DFT results

With r2SCAN+rVV10, we obtain for LaYbAs (P4/nmm) a V/N of 26.8 A^3/atom.

Calculations on Zr2NbCu (P4/nmm) with r2SCAN+rVV10 yield a V/N of 18.8 A^3/atom.

With r2SCAN, we obtain for VSbO3 (R-3) a V/N of 15.6 A^3/atom.

With HSE06, we obtain for OsInGa2 (P-42_1m) a calculated electronic band gap of 0.62 eV.

With r2SCAN, we obtain for Cs2K3Cd5P5 (Amm2) a V/N of 30.3 A^3/atom.

With r2SCAN, we obtain for La8Co2Si5 (P1) a net magnetization of 0.00 μB/atom.

Calculations on Mn5NiRhPd (P4/mmm) with r2SCAN yield a site magnetic moment (max.) of 3.99 μB, a saturation magnetization of 1.40 T, an abs((N_↑ − N_↓)/(N_↑ + N_↓)) at EF of 9 % and a ferromagnetic stabilization energy relative to the lowest competing magnetic order of -74 meV per magnetic atom.

With r2SCAN+rVV10, we obtain for FeSI (I2_12_12_1) a theoretical density of 4.03 g/cc, an E_compound − E_competing phases of 130 meV atom⁻¹ and a cohesive energy (E_coh) of 3.48 eV per atom.

Calculations on LaNi4Al (Cmmm) with r2SCAN yield a bulk modulus K of 135 GPa. In experiments on LaNi4Al (alloy, P6/mmm), the bulk modulus is 126.6 GPa (ultrasound).

Calculations on Sr2MnWO6 (R-3) with r2SCAN yield a V/N of 12.9 A^3/atom. In experiments on Sr2MnWO6 (P21/c), the volume is 12.92 Å³/atom (diffraction).

Calculations on Re2O7 (I4/mmm) with a learned potential, which relaxed it where DFT didn't yield a MLIP equilibrium volume V0 of 12.43 A^3/atom, a MLIP formation energy of the MLIP-relaxed structure of -1.344 eV per atom and a MLIP hull distance at the MLIP-optimized geometry of 150 meV atom⁻¹.

With PBE, we obtain for CsCr2Cl6 (Fd-3m) a V/N of 28.3 A^3/atom.